Calculated properties

We ran r2SCAN+rVV10 on a neutral Cu interstitial defect in monoclinic Li2ScMnS4 in P2/m (32-atom simulation cell) and found that its electronic density of states near the Fermi level (within about 0.4 eV) is 0.200 states/eV per atom, its spin polarization ratio near the Fermi energy is 99.24 %, its total spin moment m_s of the cell is 17 μB and its highest spin magnetic moment among all atomic sites is 4.162 μB. We ran GGA-PBEsol on Si substituting for In in InAlB4N6 in P3m1 (1 in 4) and found that its total spin moment m_s of the cell is 1 μB and its highest spin magnetic moment among all atomic sites is 0.235 μB. We ran GGA-PBEsol on monoclinic ordered In0.6Ga0.4As0.1P0.5Sb0.4 in C2 (remark: doubtful: it relaxed to a cell whose proportions differ from the given one's by over 8%) and found that its E_f is -0.13 eV per atom. When orthorhombic ThCrS3 in Pnma is calculated with TM (remark: not the ground state), the electronic density of states near the Fermi level (within about 0.4 eV) is 0.365 states/eV per atom, the spin polarization ratio near the Fermi energy is -32.06 % and the highest spin magnetic moment among all atomic sites is 1.977 μB. When Y6P5Bi in C2/m is calculated with PET-OMAD-S (machine-learned potential), the atomic volume is 23.3 Å^3/atom. We ran r²SCAN on monoclinic InAl2N2P in Cm and found that its lattice constant a is 12.78 Å, its cell parameter along the b axis is 3.485 Å and its lattice parameter c is 8.261 Å. We ran DD-RSH-CAM on B-Gd2O3 and found that its theoretical widest DOS gap near the Fermi level E_F is 6.133 eV, its theoretical gap between the highest occupied and lowest unoccupied levels is 6.133 eV and its highest spin magnetic moment among all atomic sites is 6.983 μB. When it is measured, the optical gap is 5.1 eV (roughly, at an unstated temperature, by electron energy-loss spectroscopy, on a thinned polycrystal). When monoclinic ordered SnPtS2.5Se1.5 in Pm is calculated with B1WC, the theoretical widest DOS gap near the Fermi level E_F is 1.435 eV and the theoretical gap between the highest occupied and lowest unoccupied levels is 1.435 eV. We ran AM05 on a (010) slab of orthorhombic TiAl in Pmma (13.5 Å thin film) and found that its work function is 3.59 eV. When the (11-20) surface of KPF6 in R-3 (14.6 Å film) is calculated with HSE, the valence band maximum below the vacuum level is 10.87 eV. When a (101) slab of tetragonal Zr4NiP in P4/mcc (4.1 Å thin film) is calculated with PBEsol+DMFT, the theoretical energy gap is 0.00 eV. We ran r²SCAN on a neutral Y vacancy (next to 3 As, 2 P and 1 S) in Y8As4P3S in R-3m (32-atom cell) and found that its average outward movement of the atoms coordinating the defect site is 0.041 Å and its maximum host-atom displacement Δr_max is 0.097 Å. When monoclinic ordered MgS0.2Te0.2Se0.6 in Cm is calculated with r²SCAN, the E_f is -1.41 eV per atom. We ran SCAN+rVV10 on the neutral P vacancy (site 3 of 5) in trigonal In6P5Sb in P3m1 (36-atom supercell, referenced to the pure elements) (remark: doubtful: it includes the strain energy of another functional's geometry) and found that its defect formation enthalpy ΔH_f is 2.47 eV. When chalcopyrite ZnSiAs2 is calculated with r²SCAN, the atomic volume is 21.5 Å^3/atom. We ran GGA-PBEsol on a (100) slab of tetragonal Pu2Rh2In in P4/mbm (11.1 Å thin film) and found that its work function is 3.21 eV. We ran HISS on hexagonal Ti2TaCu6 in P6/mmm and found that its theoretical energy gap is 0.00 eV. When the neutral As vacancy (site 1 of 2) in orthorhombic Ga5NAs4 in Imm2 (30-atom supercell, referenced to the pure elements) is calculated with PET-OMat-S (machine-learned potential), the defect formation enthalpy ΔH_f is 2.26 eV. We ran TM on an ultrathin sheet of monoclinic Tl4ZrSe4 in C2/m (1 monolayer) and found that its valence band maximum below the vacuum level is 4.58 eV. We ran HSE on the neutral Te vacancy in tetragonal In2TeS4 in I4/m (28-atom supercell, referenced to the pure elements) (remark: doubtful: it includes the strain energy of another functional's geometry) and found that its defect formation enthalpy ΔH_f is 2.71 eV. We ran HISS on orthorhombic Fe3N2 in Pnma and found that its theoretical energy gap is 0.00 eV. We ran HSE on monoclinic B5As3Sb2 in C2 and found that its theoretical widest DOS gap near the Fermi level E_F is 1.598 eV and its theoretical gap between the highest occupied and lowest unoccupied levels is 1.598 eV. When a film with its surfaces parallel to the (010) planes of Au3In2Sn (thickness t ≈ 8 Å (ordered-cell indices), Ag substitution at the outermost In sites) is calculated with HSE, the theoretical energy gap is 0.00 eV. We ran AFQMC on orthorhombic Si2N2O in Cmc2_1 and found that its atomization energy per atom is 6.227 eV per atom.